Task: estimate the PET-MAD-S 1.6 (machine-learned potential) result for V2H (vanadium hydride) (C222) (remark: without LO-TO splitting).
Answer: top optical phonon 1479 cm⁻¹

Task: estimate the MACE-MPA-0 (machine-learned potential) result for ZrTa7Si8 (zirconium tantalum silicide) (Pmmm) (remark: without LO-TO splitting).
Answer: top optical phonon 385 cm⁻¹

Q: What does SevenNet-0 (machine-learned potential) give for HfZrO4 (P-4m2) (remark: without LO-TO splitting)?
A: The top optical phonon is 630 cm⁻¹.

Task: estimate the DFT-LDA result for 1T-TiS2 (remark: without LO-TO splitting).
Answer: top optical phonon 391 cm⁻¹

Q: What does r2SCAN meta-GGA give for ScGaO3 (scandium gallium oxide) (Cm) (remark: without LO-TO splitting)?
A: The top optical phonon is 757 cm⁻¹.

Q: What does GFN1-xTB (tight binding) give for Cu4ICl3 (P-43m) (-3% equibiaxial strain in (111), other strain components zero) (remark: without LO-TO splitting)?
A: The top optical phonon is 268 cm⁻¹.

Q: What does GGA-PBEsol give for cubic SrTiO3 (Pm-3m) (at 4.5 GPa) (remark: without LO-TO splitting)?
A: The top optical phonon is 560 cm⁻¹.
As measured, SrTiO3 (cubic perovskite, Pm-3m) at ambient pressure has a highest zone-centre phonon of 546 cm⁻¹ (earlier experimental reports).

Task: estimate the r2SCAN meta-GGA result for Ni3Sb (nickel antimonide) (Pm-3m) (remark: without LO-TO splitting).
Answer: top optical phonon 249 cm⁻¹

Q: What does MACE-MPA-0 (machine-learned potential) give for VMoB4 (vanadium molybdenum boride) (Pmmm) (remark: without LO-TO splitting)?
A: The top optical phonon is 906 cm⁻¹.

Q: What does WC give for CsCl-type ZnY (remark: without LO-TO splitting)?
A: The top optical phonon is 148 cm⁻¹.

Task: estimate the DFT-LDA result for the V-Zn-Al compound VZn2Al (P4/mmm) (-2% biaxial strain parallel to (100)) (remark: without LO-TO splitting).
Answer: top optical phonon 368 cm⁻¹

Q: What does GGA-PBE give for Ag3NbS4 (silver niobium sulfide) (P-43m) (remark: without LO-TO splitting)?
A: The top optical phonon is 378 cm⁻¹.

Task: estimate the SevenNet-0 (machine-learned potential) result for YAgTi2O6 (Pmn21) (remark: without LO-TO splitting).
Answer: top optical phonon 738 cm⁻¹

Q: What does GFN1-xTB (tight binding) give for wurtzite GaN (P63mc) (remark: without LO-TO splitting)?
A: The top optical phonon is 462 cm⁻¹.
In experiments on it, the highest zone-centre phonon is 692 cm⁻¹ (300 K, inelastic x-ray scattering).

Q: What does GGA-PBE give for NaLiCu2O4 (sodium lithium copper oxide) (P-1) (remark: without LO-TO splitting)?
A: The top optical phonon is 630 cm⁻¹.

Q: What does DFT-LDA give for Ga2AlP3 (P3m1) (remark: without LO-TO splitting)?
A: The top optical phonon is 446 cm⁻¹.